First-principles data

Ti$_{5}$Ni$_{3}$ (space group P4/mmm, no. 123), with the lattice vectors of Ti$_{5}$Ir$_{3}$ by r2SCAN+rVV10 -> density of states within about 0.2 eV of the Fermi energy 1.009 states/eV per atom
CdHgSe2 (space group Cm) by r2SCAN meta-GGA -> mean separation ⟨d⟩ between mercury and its 4 closest neighbors 2.677 Å
MgSc2Ga (space group Fm-3m) by MS-PBEl -> enthalpy of formation -0.35 eV/atom
HfZrSnTe6 (space group P3m1) by BEEF-vdW -> enthalpy of formation -0.58 eV/atom
Cd4SSeTe2 (space group R3m), -1% biaxial strain in the (0001) plane by HSE06 hybrid DFT -> softest optical mode frequency at q = 0 (negative if unstable) 25.31 1/cm
cubic ReO3 (space group Pm-3m) by DFT (PBEsol) -> mean atomic volume 13.1 Å3/atom [experimental value: volume = 13.02 Å³/atom (diffraction)]
ordered VGe$_{0.25}$Sn$_{0.75}$ (space group P$\bar{4}$3m, no. 215) by HSE06 hybrid DFT (remark: not the ground state) -> calculated band gap 0.00 eV
Zr$_{2}$AlSb$_{3}$ (space group P$\bar{4}$m2, no. 115) by DFT (PBEsol) -> electrical resistivity at 300 K 28.4 micro-ohm cm
LaRhGa$_{5}$ (space group P4/mmm, no. 123) by PET-OMAD-S (machine-learned potential) -> elastic constant C$_{44}$ 51.09 GPa, ν$_{H}$ 0.262, longitudinal wave speed c$_{L}$ in a polycrystal 4.481 km/s, isotropic aggregate V$_{S}$ 2.545 km/s, Debye characteristic temperature from elastic data 317.3 K
CdAlSbSe (space group R3m) by PET-OMAD-S (machine-learned potential) -> elastic constant C$_{44}$ 17.75 GPa, ν$_{H}$ 0.320, longitudinal wave speed c$_{L}$ in a polycrystal 3.944 km/s, isotropic aggregate V$_{S}$ 2.030 km/s, Debye characteristic temperature from elastic data 221.6 K
MgAu2ZnSn (space group P3m1), on the lattice of MgAu2ZnAl by r2SCAN meta-GGA -> calculated band gap 0.00 eV
Mo$_{4}$AlPt$_{3}$ (space group Amm2, no. 38) by HSE03+SOC -> density of states within about 0.2 eV of the Fermi energy 0.483 states/eV per atom
YRu (space group Pm$\bar{3}$m, no. 221) by r2SCAN+SOC -> density of states within about 0.2 eV of the Fermi energy 0.718 states/eV per atom, average Fermi velocity 6.497 10⁵ m/s, Drude plasma energy ħω_p averaged over directions 7.055 eV, product of resistivity and electron mean free path, averaged over directions 7.952 10⁻¹⁶ Ω m²
WVGe$_{2}$Si$_{2}$ (space group Cm, no. 8) by r2SCAN meta-GGA -> crystallographic density D$_{x}$ 8.698 g/cm3, avg. NN distance r$_{NN}$ 2.584 Å, a-axis lattice constant 8.591 Å, cell length b 3.236 Å, c 6.462 Å, β (conventional cell) 112.0 degrees
BaAu$_{2}$BAs (space group I4mm, no. 107) by PET-OMat-S (machine-learned potential) -> enthalpy of formation -0.25 eV/atom
Na3HgF6 (space group R3), at 4 GPa by DFT (PBEsol) -> softest optical mode frequency at q = 0 (negative if unstable) 75.51 1/cm